{"compound": "Sc4In3N7", "space_group": "C2/m, no. 12", "method": "DFT-PBE", "harmonic average of the effective mass of holes over crystal directions [m₀]": 0.490, "polycrystalline shear modulus in the Voigt-Reuss-Hill approximation [GPa]": 112.3, "Hill Young's modulus E_H [GPa]": 279.0, "Poisson's ratio (Voigt–Reuss–Hill average)": 0.242, "polycrystalline longitudinal sound velocity [km/s]": 7.371}
{"compound": "InBNP", "space_group": "P3m1, no. 156", "system": "biaxially strained by -1.6% in the (0001) plane", "method": "DFT-HSE06", "computed minimum vertical band gap [eV]": 0.647}
{"compound": "silicon", "method": "TPSS", "atomic volume [Å3/atom]": 20.2, "observed": "volume = 20.02 Å³/atom (298 K, diffraction)"}
{"compound": "GeSSe", "system": "sheet, +1.2% uniaxial strain in its plane, at right angles to a shortest lattice vector", "method": "PW91", "remark": "doubtful", "VBM depth below vacuum [eV]": 5.73}
{"compound": "ZrVAl", "space_group": "Amm2, no. 38", "method": "DFT-PBE", "net magnetization [μB/atom]": 0.00}
{"compound": "SrAl2ZrO6", "space_group": "P-3m1, no. 164", "method": "MACE-MPA-0 (machine-learned potential)", "atomic volume [Å3/atom]": 12.4}
{"compound": "stannous sulfate", "system": "2D sheet, +1% equibiaxial in-plane strain", "method": "DFT-r2SCAN", "VBM depth below vacuum [eV]": 8.23}
{"compound": "cadmium metastannate", "space_group": "R32, no. 155", "method": "PBE+D3(BJ)", "minimum optical phonon frequency ω_min at the Γ point (imaginary modes negative) [cm-1]": 86.87}
{"compound": "ordered InSe0.25S0.75", "space_group": "P3m1, no. 156", "method": "optB88-vdW", "harmonic average of the effective mass of holes over crystal directions [m₀]": 0.193}
{"compound": "LiNaIn2Se4", "space_group": "I-4", "method": "DFT-PBE", "remark": "doubtful: it includes the strain energy of another functional's geometry", "formation energy per atom [eV/atom]": -0.83}
{"compound": "CaMgMnO4", "space_group": "Fmm2, no. 42", "method": "DFT-PBEsol", "atomic volume [Å3/atom]": 10.7}
{"compound": "Fe2CoPd2Ni3", "space_group": "C2/m, no. 12", "system": "+1.6% (010) biaxial strain, out-of-plane dimension fixed", "method": "DFT-PBEsol", "remark": "doubtful", "mean in-plane stress σ_∥ (positive = tensile) [GPa]": 7.531}
{"compound": "alpha-cristobalite silicon dioxide", "space_group": "P41212, no. 92", "method": "DFT (LDA)", "atomic volume [Å3/atom]": 12.6, "observed": "volume = 14.27 Å³/atom (diffraction)"}
{"compound": "Fe5Co2Ni3", "space_group": "P4/mmm, no. 123", "method": "MACE-MPA-0 (machine-learned potential)", "atomic volume [Å3/atom]": 11.5}
{"compound": "CdZn5S6", "space_group": "P3m1, no. 156", "method": "DFT-PBEsol", "unit-cell edge length a [Å]": 3.829, "cell length c [Å]": 18.93, "density [g/cm³]": 4.363, "mean distance to the closest neighbouring atom [Å]": 2.330}
{"compound": "BiAlO3", "space_group": "I4/mcm", "method": "DFT-PBE", "computed minimum vertical band gap [eV]": 1.721}